Computed values

| Crystal | Space group | Case | Method | Remark | Result | lab value |
|---|---|---|---|---|---|---|
| Sr4Hf2ZrSnO12 | P2/m | - | DFT (PBEsol) | doubtful | hole mass (harmonic mean over directions) 2.198 m_e | - |
| monoclinic ordered W$_{0.5}$Mo$_{0.5}$S$_{1.75}$Se$_{0.25}$ | Pm | - | DFT (r2SCAN) | - | hole mass (harmonic mean over directions) 0.662 m_e | - |
| rhombohedral CdGeCl$_6$ | R3 | - | PBE+D3(BJ) | doubtful | hole mass (harmonic mean over directions) 2.895 m_e | - |
| BaPbSr2Sn4O12 | I4/mmm | - | mBJ | doubtful | hole mass (harmonic mean over directions) 1.412 m_e | - |
| In4TeSSe2 | Cm | sheet, 2 layers | r2SCAN+rVV10 | - | hole mass (harmonic mean over directions) 2.309 m_e | - |
| Cs2Y2Cd2Te5Se | Amm2 | - | DFT (PBE) | - | hole mass (harmonic mean over directions) 0.396 m_e; energy of mixing from CsYCdSe3 and CsYCdTe3 in the Cmcm structure 2.280 meV/atom | - |
| orthorhombic ScBiO$_2$S | Cmcm | - | DFT (PBEsol) | - | hole mass (harmonic mean over directions) 1.039 m_e | - |
| triclinic H$_5$AsP$_2$O$_{10}$ | P-1 | - | DFT-LDA | doubtful | hole mass (harmonic mean over directions) 6.335 m_e | - |
| monoclinic ScAl$_4$InN$_6$ | Cm | - | vdW-DF-cx | - | hole mass (harmonic mean over directions) 0.892 m_e; energy of mixing from Sc5InN6 and Al5InN6 in the C2/m structure 53.61 meV/atom | - |
| Mg2SiGeN4 | Pc | - | DFT (PBEsol) | - | hole mass (harmonic mean over directions) 1.661 m_e | - |
| δ-GaSe | - | - | r2SCAN+D3(BJ)-ATM | - | hole mass (harmonic mean over directions) 0.333 m_e | GaSe (P63mc): hole mass = 1.33 m_e (film, 2 layers, in the basal plane, room-temperature ARPES) |
| SnGeSi4 | C2221 | - | DFT-LDA | doubtful: it relaxed to a cell whose proportions differ from the given one's by over 8% | hole mass (harmonic mean over directions) 0.160 m_e; energy of mixing from GeSi2 and SnSi2 in the I-4m2 structure 5.200 meV/atom | - |